Simulation summary

Formula & Symmetry & Case & Functional & Remark & Result & experiment \\
\hline
NbTaN2 & Pmm2 & +3% (001) biaxial strain & PBEsol & - & average volume per atom 11.1 Å3/atom & - \\
PtSnS2Se2 & - & nanosheet, in-plane ε_xx = ε_yy = +1.2% & RPBE & - & CBM effective mass 0.55 m_e & - \\
PbSb2Te4 & - & sheet & LDA & - & average in-plane Young's modulus Y_2D 83.04 N/m & - \\
SnPbSc2O6 & R3 & - & MACE-MPA-0 (machine-learned potential) & - & average volume per atom 13.5 Å3/atom & - \\
Ru2GeSi & P21 & under uniaxial strain of -1.5% in the [010] direction & PBE & - & average volume per atom 13.9 Å3/atom & - \\
NbAs & I41md & +3% uniaxial strain along [100] & PBEsol & - & calculated E_gap 0.00 eV & unstrained NbAs (I41md): band gap = 0 eV (a metal, no gap) \\
MoTiN2 & P-3m1 & - & r2SCAN & doubtful & electronic DOS in a window of about ±0.2 eV centered on the Fermi energy 0.273 states/eV per atom & - \\
Na2Cu4S3 & C2/m & -1.2% biaxial strain in the (010) plane & r2SCAN & - & average volume per atom 16.1 Å3/atom & unstrained Na2Cu4S3 (C2/m): volume = 16.50 Å³/atom (diffraction) \\